DFT results

r2SCAN+rVV10 run on 2H-BaNiO3 [P63/mmc, #194], uniaxial [0001] strain of -3% finished: computed electronic band gap = 1.67 eV
WC run on HfV2SiC4 [P3m1, #156], in the unit cell of HfCr2SiC4 finished: density of states N(E) averaged over approximately EF ± 0.2 eV = 0.619 states/eV per atom
HSE06 hybrid DFT run on Zn8SeTe7 [P3m1, #156] finished: computed electronic band gap = 1.65 eV
GGA-PBEsol run on HgZn3Te4 [Pmm2, #25] (remark: doubtful) finished: static relative permittivity = 14.2
GGA-PBEsol run on HfTi4VN6 [P4/mmm] finished: density of states N(E) averaged over approximately EF ± 0.4 eV = 0.499 states/eV per atom, G_Hill = 190.0 GPa, Young's modulus (Voigt–Reuss–Hill average) = 468.9 GPa, elastic stiffness c11 = 546.4 GPa, elastic stiffness c12 = 227.8 GPa, elastic stiffness c13 = 115.0 GPa
HSE06 hybrid DFT run on LaGe2Al2 [I4/mmm] finished: computed electronic band gap = 0.00 eV; vs experimental value: LaGe2Al2 (P-3m1): band gap = 0 eV (a metal, no gap)
GAM run on K3BiSe4 [Cmmm, #65] (remark: doubtful: it relaxed to a cell whose proportions differ from the given one's by over 8%) finished: volume per atom = 34.6 Å³ per atom
GGA-PBEsol run on CaS2 [Cmcm] finished: formation energy per atom = -1.32 eV atom⁻¹